Calculated properties

| crystal | space group | observed | theory | volume [Å³/atom] |
|---|---|---|---|---|
| ordered MgGa<sub>2.5</sub>Al<sub>0.5</sub> | Pbam | - | DFT-r2SCAN | 17.6 |
| RbCeAlS<sub>4</sub> | P2<sub>1</sub>/m | - | r2SCAN+rVV10 | 25.8 |
| C<sub>6</sub>H<sub>11</sub>N<sub>3</sub> | C2/c | volume 8.64 Å³/atom (193 K, diffraction) | r2SCAN+rVV10 | 8.1 |
| Cr<sub>2</sub>Se<sub>3</sub> | C2/m | Cr2Se3 (R-3): volume 19.49 Å³/atom (diffraction) | DFT-r2SCAN | 20.0 |
| MnAl<sub>2</sub>Se<sub>3</sub>S | P1 | - | DFT-r2SCAN | 24.3 |
| Ba<sub>2</sub>ThPuS<sub>6</sub> | P2<sub>1</sub>/c | - | r2SCAN+rVV10 | 28.6 |
| GeNb<sub>2</sub>O<sub>6</sub> | R3 | - | DFT-r2SCAN | 13.6 |
| CuPO<sub>4</sub> | C2/c | - | DFT-r2SCAN | 12.4 |
| Ac<sub>3</sub>Cu<sub>2</sub>MnO<sub>9</sub> | P-3m1 | - | r2SCAN+U | 12.1 |
| BaIn<sub>2</sub>Te<sub>2</sub>Se<sub>2</sub> | Cccm | - | r2SCAN+rVV10 | 34.7 |
| Cs<sub>3</sub>VBr<sub>6</sub> | R-3c | - | r2SCAN+U+rVV10 | 40.2 |
| Mo<sub>5</sub>NiIr<sub>4</sub> | P4/mmm | - | DFT-r2SCAN | 14.4 |